{"formula": "MgAl2O4 spinel", "sg": "Fd-3m", "xc": "r2SCAN+D4", "G (polycrystalline average) [GPa]": 108, "tensile modulus (isotropic) [GPa]": 274, "Poisson's ratio of a randomly oriented polycrystal": 0.275, "second-order elastic constant C11 [GPa]": 286, "second-order elastic constant C12 [GPa]": 162, "second-order elastic constant C13 [GPa]": 162, "experiment": "shear modulus = 108 GPa, Young's modulus = 260 GPa (ceramic), Poisson's ratio = 0.28 (spinel, ceramic), C11 = 282.1 GPa (spinel, single crystal, 298 K, adiabatic, natural crystal disordered by heating, 23% inversion, resonance), C12 = 157 GPa (single crystal, 295 K, Brillouin scattering)"}
{"formula": "h-lutetium manganite", "sg": "P6_3cm", "xc": "HSE06", "G (polycrystalline average) [GPa]": 83.6, "tensile modulus (isotropic) [GPa]": 216, "Poisson's ratio of a randomly oriented polycrystal": 0.295, "second-order elastic constant C11 [GPa]": 244, "second-order elastic constant C12 [GPa]": 122, "second-order elastic constant C13 [GPa]": 131}
{"formula": "Al2 H2 O6 Si1", "sg": "Pnma", "xc": "rVV10", "G (polycrystalline average) [GPa]": 101, "tensile modulus (isotropic) [GPa]": 247, "Poisson's ratio of a randomly oriented polycrystal": 0.227, "second-order elastic constant C11 [GPa]": 324, "second-order elastic constant C12 [GPa]": 78.7, "second-order elastic constant C13 [GPa]": 113}
{"formula": "cubic Laves phase NbCr2", "xc": "BLYP", "G (polycrystalline average) [GPa]": 42.6, "tensile modulus (isotropic) [GPa]": 120, "Poisson's ratio of a randomly oriented polycrystal": 0.405, "second-order elastic constant C11 [GPa]": 256, "second-order elastic constant C12 [GPa]": 186, "second-order elastic constant C13 [GPa]": 186, "experiment": "shear modulus = 79.6 GPa (experiment quoted from Chu et al. 1995), Young's modulus = 214.1 GPa (experiment quoted from Chu et al. 1995), Poisson's ratio = 0.34 (experiment quoted from Chu et al. 1995)"}
{"formula": "AlO(OH)", "sg": "Pmn21", "xc": "r2SCAN+rVV10", "G (polycrystalline average) [GPa]": 152, "tensile modulus (isotropic) [GPa]": 355, "Poisson's ratio of a randomly oriented polycrystal": 0.170, "second-order elastic constant C11 [GPa]": 440, "second-order elastic constant C12 [GPa]": 74.9, "second-order elastic constant C13 [GPa]": 103, "experiment": "shear modulus = 145.2 GPa (single crystal, Brillouin scattering)"}
{"formula": "gillespite (BaFeSi4O10)", "xc": "r2SCAN+rVV10", "G (polycrystalline average) [GPa]": 27.7, "tensile modulus (isotropic) [GPa]": 75.6, "Poisson's ratio of a randomly oriented polycrystal": 0.364, "second-order elastic constant C11 [GPa]": 159, "second-order elastic constant C12 [GPa]": 106, "second-order elastic constant C13 [GPa]": 64.3}
{"formula": "scheelite YLF", "xc": "PBE+D3", "G (polycrystalline average) [GPa]": 32.9, "tensile modulus (isotropic) [GPa]": 87.1, "Poisson's ratio of a randomly oriented polycrystal": 0.325, "second-order elastic constant C11 [GPa]": 122, "second-order elastic constant C12 [GPa]": 53.7, "second-order elastic constant C13 [GPa]": 60.6, "experiment": "shear modulus = 32 GPa, Young's modulus = 75 GPa (tetragonal, single crystal, 300 K), Poisson's ratio = 0.33 (laser rod material), C11 = 121 GPa (tetragonal, single crystal, 298 K), C12 = 60.9 GPa (tetragonal, single crystal, 298 K), C13 = 52.6 GPa (ultrasonic)"}
{"formula": "RuO2 (ruthenium dioxide)", "sg": "Pa-3", "xc": "r2SCAN+D3", "G (polycrystalline average) [GPa]": 162, "tensile modulus (isotropic) [GPa]": 404, "Poisson's ratio of a randomly oriented polycrystal": 0.250, "second-order elastic constant C11 [GPa]": 457, "second-order elastic constant C12 [GPa]": 176, "second-order elastic constant C13 [GPa]": 176}
{"formula": "Th3P4-type La3S4", "xc": "HSE06", "G (polycrystalline average) [GPa]": 22.0, "tensile modulus (isotropic) [GPa]": 60.7, "Poisson's ratio of a randomly oriented polycrystal": 0.379, "second-order elastic constant C11 [GPa]": 104, "second-order elastic constant C12 [GPa]": 73.5, "second-order elastic constant C13 [GPa]": 73.5}
{"formula": "Li2O (lithium oxide)", "sg": "Fm-3m", "xc": "vdW-DF-cx", "G (polycrystalline average) [GPa]": 69.1, "tensile modulus (isotropic) [GPa]": 160, "Poisson's ratio of a randomly oriented polycrystal": 0.155, "second-order elastic constant C11 [GPa]": 198, "second-order elastic constant C12 [GPa]": 16.5, "second-order elastic constant C13 [GPa]": 16.5, "experiment": "Young's modulus = 140 GPa (ceramic), C11 = 202 GPa (300 K, inelastic neutron scattering), C12 = 21.5 GPa (300 K, inelastic neutron scattering)"}
{"formula": "perovskite sodium manganese trifluoride", "xc": "BEEF-vdW", "G (polycrystalline average) [GPa]": 25.5, "tensile modulus (isotropic) [GPa]": 66.9, "Poisson's ratio of a randomly oriented polycrystal": 0.310, "second-order elastic constant C11 [GPa]": 104, "second-order elastic constant C12 [GPa]": 39.0, "second-order elastic constant C13 [GPa]": 48.0}
{"formula": "θ-CuAl2", "sg": "I4/mcm", "xc": "optB88-vdW", "G (polycrystalline average) [GPa]": 35.9, "tensile modulus (isotropic) [GPa]": 95.6, "Poisson's ratio of a randomly oriented polycrystal": 0.331, "second-order elastic constant C11 [GPa]": 169, "second-order elastic constant C12 [GPa]": 58.0, "second-order elastic constant C13 [GPa]": 53.0, "experiment": "shear modulus = 41.4 GPa (4.2 K, ultrasonic pulse-echo), Young's modulus = 105 GPa (body-centred tetragonal), Poisson's ratio = 0.34"}
{"formula": "Na2Mg(CO3)2", "sg": "R-3", "xc": "BEEF-vdW", "G (polycrystalline average) [GPa]": 35.0, "tensile modulus (isotropic) [GPa]": 88.1, "Poisson's ratio of a randomly oriented polycrystal": 0.259, "second-order elastic constant C11 [GPa]": 159, "second-order elastic constant C12 [GPa]": 36.8, "second-order elastic constant C13 [GPa]": 22.5}
{"formula": "half-Heusler hafnium nickel tin", "sg": "F-43m", "xc": "r2SCAN0", "G (polycrystalline average) [GPa]": 94.4, "tensile modulus (isotropic) [GPa]": 233, "Poisson's ratio of a randomly oriented polycrystal": 0.235, "second-order elastic constant C11 [GPa]": 283, "second-order elastic constant C12 [GPa]": 78.2, "second-order elastic constant C13 [GPa]": 78.2, "experiment": "shear modulus = 65.9 GPa (half-Heusler, isotropic polycrystal, printed as c44, RUS), Young's modulus = 161.1 GPa (half-Heusler, polycrystal, RUS), Poisson's ratio = 0.223 (half-Heusler, polycrystal, RUS)"}
{"formula": "Bi2ZnB2O7 (bismuth zinc oxyborate)", "sg": "Pba2", "xc": "r2SCAN+D3", "G (polycrystalline average) [GPa]": 49.8, "tensile modulus (isotropic) [GPa]": 130, "Poisson's ratio of a randomly oriented polycrystal": 0.303, "second-order elastic constant C11 [GPa]": 180, "second-order elastic constant C12 [GPa]": 72.1, "second-order elastic constant C13 [GPa]": 77.9}
{"formula": "LaB6 (lanthanum hexaboride)", "sg": "Pm-3m", "xc": "vdW-DF-cx", "G (polycrystalline average) [GPa]": 130, "tensile modulus (isotropic) [GPa]": 313, "Poisson's ratio of a randomly oriented polycrystal": 0.205, "second-order elastic constant C11 [GPa]": 476, "second-order elastic constant C12 [GPa]": 26.8, "second-order elastic constant C13 [GPa]": 26.8, "experiment": "Young's modulus = 393 GPa, Poisson's ratio = 0.2, C11 = 453 GPa, C12 = 18 GPa (single crystal, 200 K, ultrasonic)"}
{"formula": "smithsonite (zinc carbonate)", "xc": "rev-vdW-DF2", "G (polycrystalline average) [GPa]": 53.8, "tensile modulus (isotropic) [GPa]": 141, "Poisson's ratio of a randomly oriented polycrystal": 0.311, "second-order elastic constant C11 [GPa]": 248, "second-order elastic constant C12 [GPa]": 110, "second-order elastic constant C13 [GPa]": 75.5}
{"formula": "NaCl-type cesium fluoride", "xc": "BLYP", "G (polycrystalline average) [GPa]": 9.26, "tensile modulus (isotropic) [GPa]": 23.9, "Poisson's ratio of a randomly oriented polycrystal": 0.290, "second-order elastic constant C11 [GPa]": 33.4, "second-order elastic constant C12 [GPa]": 11.8, "second-order elastic constant C13 [GPa]": 11.8, "experiment": "shear modulus = 9.61 GPa (NaCl structure, polycrystal, 298 K, Voigt-Reuss-Hill average of single-crystal constants, from single-crystal elastic constants), Young's modulus = 25.41 GPa (NaCl structure, polycrystal, 298 K, Voigt-Reuss-Hill average of single-crystal constants, from single-crystal elastic constants), Poisson's ratio = 0.318 (Voigt-Reuss-Hill average of Haussühl's measured elastic constants), C11 = 44.06 GPa (NaCl structure, single crystal, 298 K, adiabatic, ultrasonic), C12 = 12.45 GPa (300 K)"}
{"formula": "Zr2InC MAX phase", "xc": "SCAN", "G (polycrystalline average) [GPa]": 89.1, "tensile modulus (isotropic) [GPa]": 217, "Poisson's ratio of a randomly oriented polycrystal": 0.219, "second-order elastic constant C11 [GPa]": 267, "second-order elastic constant C12 [GPa]": 67.7, "second-order elastic constant C13 [GPa]": 65.0}
{"formula": "cubic BaTiO3", "sg": "Pm-3m", "xc": "MS2", "G (polycrystalline average) [GPa]": 118, "tensile modulus (isotropic) [GPa]": 291, "Poisson's ratio of a randomly oriented polycrystal": 0.229, "second-order elastic constant C11 [GPa]": 316, "second-order elastic constant C12 [GPa]": 111, "second-order elastic constant C13 [GPa]": 111, "experiment": "Young's modulus = 120 GPa (cubic, ceramic, above Tc), C11 = 214 GPa (cubic), C12 = 140 GPa (cubic); BaTiO3 (P4mm): Poisson's ratio = 0.3 (ceramic, approximate value); BaTiO3 (tetragonal, P4mm): shear modulus = 67 GPa (polycrystal, 293 K, isotropic average from single-crystal data)"}
{"formula": "thenardite-type cadmium orthosilicate", "xc": "BEEF-vdW", "G (polycrystalline average) [GPa]": 39.8, "tensile modulus (isotropic) [GPa]": 106, "Poisson's ratio of a randomly oriented polycrystal": 0.334, "second-order elastic constant C11 [GPa]": 159, "second-order elastic constant C12 [GPa]": 52.2, "second-order elastic constant C13 [GPa]": 115}
{"formula": "B2 ruthenium aluminide", "xc": "RPBE", "G (polycrystalline average) [GPa]": 102, "tensile modulus (isotropic) [GPa]": 261, "Poisson's ratio of a randomly oriented polycrystal": 0.277, "second-order elastic constant C11 [GPa]": 303, "second-order elastic constant C12 [GPa]": 142, "second-order elastic constant C13 [GPa]": 142, "experiment": "shear modulus = 106 GPa (polycrystal, experimental column of Table 8), Young's modulus = 271 GPa (polycrystal, experimental column of Table 8), Poisson's ratio = 0.28 (polycrystal, experimental column of Table 8)"}
{"formula": "ulexite (NaCaB5O6(OH)6·5H2O)", "xc": "r2SCAN+D4", "G (polycrystalline average) [GPa]": 19.5, "tensile modulus (isotropic) [GPa]": 50.6, "Poisson's ratio of a randomly oriented polycrystal": 0.299, "second-order elastic constant C11 [GPa]": 86.4, "second-order elastic constant C12 [GPa]": 20.9, "second-order elastic constant C13 [GPa]": 22.6}
{"formula": "bcc tantalum", "xc": "LDA", "G (polycrystalline average) [GPa]": 68.6, "tensile modulus (isotropic) [GPa]": 186, "Poisson's ratio of a randomly oriented polycrystal": 0.358, "second-order elastic constant C11 [GPa]": 303, "second-order elastic constant C12 [GPa]": 177, "second-order elastic constant C13 [GPa]": 177, "experiment": "shear modulus = 69.2 GPa (bcc, polycrystal, 298 K), Young's modulus = 186 GPa (wire), Poisson's ratio = 0.34 (polycrystal, annealed, commercial purity), C11 = 261 GPa (cubic, single crystal, 298 K, adiabatic), C12 = 154.46 GPa (cubic, single crystal, 298 K)"}